Computed values

| crystal | space group | case | theory | remark | calculated band gap [eV] | lab value |
|---|---|---|---|---|---|---|
| zinc-blende AlP | F-43m | - | optB86b-vdW | - | 1.61 | band gap = 2.45 eV (300 K) |
| monoclinic In3GaN4 | Cm | Cm ordering, 46% unlike pairs | HSE06 hybrid DFT | - | 1.09 | - |
| rhombohedral CuSbS2 | R3m | - | HSE06 hybrid DFT | - | 0.00 | CuSbS2 (phase not stated): band gap = 1.55 eV (300 K, indirect, optical absorption) |
| tetragonal La2Ba2CuO6 | I4/mmm | lattice fixed to that of Tl2Ba2CuO6 | LDA+U | - | 0.00 | - |
| orthorhombic TlGaSeTe | Fmmm | [100] axis strained uniaxially by -0.8% | DFT (PBEsol) | doubtful: the k-points may have missed a band edge, or a crossing of bands | 0.17 | - |
| cubic BaZrO3 | Pm-3m | +2% uniaxial strain along [111] | LAK | - | 3.77 | BaZrO3 (Pm-3m): optical gap = 4.76 eV (assuming an indirect gap, at an unstated temperature, from a Tauc plot of transmission, on a single crystal) |
| tetragonal Ba2YTaO6 | P4/mmm | +2% strain along [110], no Poisson relaxation | DFT (PBEsol) | - | 2.42 | unstrained Ba2YTaO6 (Fm-3m): band gap = 4.6 eV (powder, diffuse reflectance) |
| SnV2CGe2 | I-4m2 | on the lattice of SnSi2CGe2 | r2SCAN meta-GGA | - | 0.00 | - |
| W2Mo3 | C2/m | +1.5% uniaxial strain along [100] | vdW-DF-cx | - | 0.00 | - |
| rhombohedral CdZnO2 | R3m | - | r2SCAN meta-GGA | - | 0.37 | - |
| Ti2SiGe | Pmmm | - | AM05 | - | 0.00 | - |
| trigonal MgCd3Sn2O6 | P3m1 | lattice fixed to that of MgCd3Zn2O6 | DFT (PBEsol) | - | 0.00 | - |
| rhombohedral Li2TaNbO6 | R3 | [0001] axis strained uniaxially by +1% | HSE06@PBE | - | 5.43 | - |
| HfZrO4 | P-4m2 | - | DFT-LDA | - | 4.21 | - |
| trigonal TaWMo2P4 | P3m1 | - | PW91 | - | 0.00 | - |
| monoclinic GeSb2SeTe3 | Cm | -2% isotropic strain within the (010) plane | HSE06@PBE | doubtful: the gap is so narrow that the bands may be crossed or inverted | 0.14 | - |